Task: estimate the optPBE-vdW result for monoclinic ZrVSe4 [P2/m] (remark: doubtful: it includes the strain energy of another functional's geometry).
Answer: formation energy -0.99 eV/atom

Q: What does r²SCAN+SOC give for tetragonal Y8AsP3Sb4 [I4/mmm]?
A: The volume is 26.7 Å³/atom.

Q: What does rSCAN give for hexagonal MoTiS2Te2 [P-6m2] (remark: doubtful: the smearing may have much effect on the result)?
A: The spin polarisation near the Fermi level is 30.52 % and the largest spin moment on one atom is 0.087 μB.

Task: estimate the DFT (PBEsol) result for Zr5Cu2Zn [I4/mmm].
Answer: formation energy -0.13 eV/atom

Task: estimate the DFT-LDA result for MnI2 [C2/m] (on the lattice of MnAt2).
Answer: largest spin moment on one atom 4.737 μB
Experimentally, unstrained MnI2 (hexagonal, P-3m1) has an ordered moment of 4.6 μB (for Mn, neutron diffraction).

Q: What does DFT (r2SCAN) give for monoclinic Ge2Se5 [C2/m]?
A: The formation energy is -0.04 eV/atom.

Q: What does DFT (PBEsol) give for chalcopyrite CdGeP2 [I-42d]?
A: The volume is 22.2 Å³/atom.
As measured, CdGeP2 (I-42d) has a volume of 22.15 Å³/atom (diffraction).

Task: estimate the DFT (r2SCAN) result for Hf2ZrCo [Cmc21] (-0.8% uniaxial strain along [100]).
Answer: longest distance from Zr to its first shell of neighbours 2.556 Å and mean transverse strain 0.260 %

Q: What does DFT (r2SCAN) give for orthorhombic ZnWSe4 [Pnc2] (remark: doubtful: it includes the strain energy of another functional's geometry)?
A: The energy relative to the P2/c order is 29.96 meV/atom.

Task: estimate the DFT (r2SCAN) result for MoWO6 [P4mm] (remark: doubtful).
Answer: hole mass (harmonic mean over directions) 1.598 m_e

Q: What does TM give for cubic Ne [Fm-3m] (external pressure of 4.5 GPa)?
A: The theoretical smallest direct gap is 12.44 eV.
In experiments on Ne (fcc, Fm-3m) at ambient pressure, the band gap is 21.7 eV.

Task: estimate the DFT (r2SCAN) result for rhombohedral MnPd2Al4 [R-3m] (spin-polarized, FM).
Answer: density of states within about 0.4 eV of the Fermi level 0.440 states/eV per atom, spin polarisation near the Fermi level -27.49 % and largest spin moment on one atom 3.296 μB

Q: What does DFT (r2SCAN) give for tetragonal Ti2CoCu [I4/mmm] (remark: doubtful)?
A: The lowest optical phonon at the zone centre (negative if imaginary) is 127.0 cm⁻¹.

Q: What does PBEsol+DMFT give for tetragonal Ir5Cu [P4/mmm] (keeping the Ni5Cu lattice)?
A: The largest lasting moment of a d shell in the paramagnet is 0.009 μB, the largest instantaneous moment of a d shell is 0.463 μB and the mass enhancement of the quasiparticles is 1.001.

Q: What does DFT (PBEsol) give for orthorhombic InAl4P4Sb [Imm2] (keeping the InAl4P4As lattice) (remark: doubtful: the gap is so narrow that the bands may be crossed or inverted)?
A: The theoretical smallest direct gap is 0.346 eV.

Q: What does DFT-LDA give for YNi2O6 [P-31m]?
A: The magnetic moment is 0.00 μB/atom.

Task: estimate the DFT (r2SCAN) result for monoclinic ordered Rh5Sn0.5Ge2.5 [Pm] (under biaxial strain of -1.5% in the (001) plane).
Answer: volume 14.3 Å³/atom

Task: estimate the r²SCAN+rVV10 result for rhombohedral HfTi2Cr2N5 [R3m].
Answer: magnetic moment 0.52 μB/atom

Q: What does DFT (PBEsol) give for orthorhombic Au6CdAs [Pmm2]?
A: The formation energy is -0.01 eV/atom.

Task: estimate the MACE-MPA-0 (machine-learned potential) result for monoclinic CaGa4O7 [C2/c] (+2.4% strain applied along the [100] axis).
Answer: volume 14.2 Å³/atom
As measured, unstrained CaGa4O7 (C2/c) has a volume of 13.36 Å³/atom (diffraction).

Q: What does PET-OMat-S (machine-learned potential) give for orthorhombic Pb3SnSeTe2S [Pmm2] (Pmm2 atomic arrangement with 46% mixed pairs)?
A: The volume is 31.5 Å³/atom.

Q: What does rev-vdW-DF2 give for Al6TeSe2S3 [P3m1] (on the lattice of Ga6TeSe2S3)?
A: The onset of strong absorption (10 per μm) is 2.609 eV, the reflectance at 589 nm is 27.64 %, the refractive index at 589 nm is 3.215, the extinction coefficient at 589 nm is 0.065, the refractive index at 193 nm is 1.652 and the extinction coefficient at 193 nm is 2.234.

Task: estimate the DFT (r2SCAN) result for orthorhombic Nb2MoIr3Co6 [Pmmm] (under biaxial strain of -2.4% in the (001) plane).
Answer: magnetic moment 0.32 μB/atom

Q: What does DFT (PBEsol) give for orthorhombic Nb3Rh [Cmcm]?
A: The elastic Debye temperature is 369.3 K.

Task: estimate the DFT (r2SCAN) result for Lu2CN2O2 [P-3m1].
Answer: volume 13.1 Å³/atom

Task: estimate the DFT (r2SCAN) result for orthorhombic Cu2CdGeS2Te2 [Ama2] (under biaxial strain of +1.6% in the (100) plane).
Answer: volume 24.5 Å³/atom

Task: estimate the hybrid DFT (HSE06) result for monoclinic Bi2GaSbTe6 [Pm] (remark: doubtful: it includes the strain energy of another functional's geometry).
Answer: formation energy -0.20 eV/atom

Task: estimate the PET-OMat-S+D3(BJ) (machine-learned potential) result for δ-GaSe [P63mc].
Answer: volume 24.5 Å³/atom
In experiments on it, the volume is 24.41 Å³/atom (diffraction).

Task: estimate the MS-B86bl result for orthorhombic Pd3CoPtNi7 [Pmm2].
Answer: magnetic moment 0.72 μB/atom

Q: What does DFT-LDA give for triclinic C18H12F4 [P-1] (remark: doubtful)?
A: The electron effective mass is 1.85 m_e.

Task: estimate the DFT (PBEsol) result for triclinic Al3In3Se2S4 [P1].
Answer: shear modulus (Hill average) 24.53 GPa, Young's modulus (Hill average) 59.18 GPa, Poisson's ratio (Hill average) 0.206, longitudinal speed of sound in a polycrystal 3.766 km/s and transverse speed of sound in a polycrystal 2.291 km/s

Task: estimate the TM result for orthorhombic Fe11Si [Cmmm] (remark: doubtful: the result may owe much to the strain of another method's geometry).
Answer: magnetic moment 2.12 μB/atom